Calculated properties

- Ni3 Pd1 Pt4 (P4mm, tetragonal): LDA net moment 0.32 μB/atom
- arsenic, 2D slab: MS2 (remark: doubtful: it relaxed to a cell whose proportions differ from the given one's by over 8%) electron affinity 3.73 eV
- cubic CsO4Cl (F-43m), +2.4% biaxial strain in the (111) plane: SevenNet-l3i5 (machine-learned potential) volume 22.5 Å³/atom; vs measured: unstrained CsO4Cl (F-43m): volume 21.01 Å³/atom (diffraction)
- Al3 Ga1 O6 (R-3, rhombohedral), R-3 atomic arrangement with 12% mixed pairs: LDA (remark: doubtful: it includes the strain energy of another functional's geometry) energy relative to the R3 order 5.068 meV/atom